Computed values

Task: estimate the HSE06 result for a free-standing 2D crystal of Sn₂O₃.
Answer: calculated widest gap near the Fermi level 2.875 eV and calculated gap between filled and empty levels 2.875 eV

Task: estimate the TM result for the Al_Cd defect in CdZn₂Se₃ (I-4m2, tetragonal) (1-in-5 replacement).
Answer: calculated widest gap near the Fermi level 1.224 eV and calculated gap between filled and empty levels 0.000 eV

Q: What does HSE06 give for the P_N defect (next to 2 Si) in Mg₂SnSiN₄ (P222₁, orthorhombic) (x_P = 12.5%)?
A: The calculated widest gap near the Fermi level is 1.703 eV and the calculated gap between filled and empty levels is 1.703 eV.

Task: estimate the RS-DDH result for ZrSSe (P3m1, trigonal).
Answer: calculated widest gap near the Fermi level 0.822 eV and calculated gap between filled and empty levels 0.822 eV
In the lab, ZrSSe (P-3m1) shows a band gap of 1.46 eV (single crystal, n-type, approximate).

Task: estimate the r2SCAN result for the Au_Mg defect in MgC₂ (P4₂/mnm, tetragonal) (x_Au = 6.25%).
Answer: calculated widest gap near the Fermi level 1.139 eV and calculated gap between filled and empty levels 0.605 eV

Task: estimate the revPBE0 result for the Sn_Ge defect in CdIn₂GeAs₄ (I-42m, tetragonal) (1-in-4 replacement).
Answer: calculated widest gap near the Fermi level 0.914 eV and calculated gap between filled and empty levels 0.914 eV

Q: What does PBEsol give for the Ni_Cr defect in MgCr₂O₄ (I4₁/amd, tetragonal) (1-in-8 replacement) (remark: doubtful: the moment doesn't fit the electron count, so bands are partly filled on this k-mesh)?
A: The calculated widest gap near the Fermi level is 0.619 eV and the calculated gap between filled and empty levels is 0.000 eV.
In experiments on MgCr2O4 (Fd-3m), the band gap is 3.1 eV (nanostructure).

Q: What does r2SCAN0 give for the Cd_Hg defect (site 2 of 3) in Hg₃Zn₃SeTe₅ (Pm, monoclinic) (1-in-6 replacement)?
A: The calculated widest gap near the Fermi level is 1.679 eV and the calculated gap between filled and empty levels is 1.679 eV.

Q: What does HSE12 give for the O_F defect (3-fold site) in NiF₄ (P-1, triclinic) (1-in-28 replacement) (remark: doubtful)?
A: The calculated widest gap near the Fermi level is 3.698 eV.

Q: What does LDA give for the Ti_Zr defect in Tl₂ZrS₃ (P2₁/m, monoclinic) (1-in-4 replacement)?
A: The calculated widest gap near the Fermi level is 0.497 eV and the calculated gap between filled and empty levels is 0.497 eV.

Q: What does evGW@r2SCAN give for InGaAlP₃ (P2₁, monoclinic)?
A: The calculated widest gap near the Fermi level is 2.276 eV and the calculated gap between filled and empty levels is 2.276 eV.

Task: estimate the DD-r2SCANH result for MgCdZn₄S₆ (R3, rhombohedral).
Answer: calculated widest gap near the Fermi level 3.960 eV and calculated gap between filled and empty levels 3.960 eV

Q: What does r2SCAN give for the Va_Zn⁰ defect in Cd₂HgZnS₄ (P-4m2, tetragonal) (32-atom supercell)?
A: The calculated widest gap near the Fermi level is 1.192 eV and the calculated gap between filled and empty levels is 0.000 eV.

Task: estimate the sX-LDA result for the Ca_Cd⁰ defect in CaH₂CdO₂Cl₂ (P3m1, trigonal) (32-atom supercell).
Answer: calculated widest gap near the Fermi level 4.708 eV and calculated gap between filled and empty levels 4.708 eV

Q: What does HSE12 give for Be₂ZnSe₃ (Cc, monoclinic)?
A: The calculated widest gap near the Fermi level is 3.841 eV and the calculated gap between filled and empty levels is 3.841 eV.

Q: What does HISS give for the K_La⁰ defect in KLaTi₂O₆ (Imm2, orthorhombic) (40-atom supercell)?
A: The calculated widest gap near the Fermi level is 3.459 eV, the calculated gap between filled and empty levels is 0.000 eV, the net spin moment of the cell is 2 μB and the largest spin moment on one atom is 0.188 μB.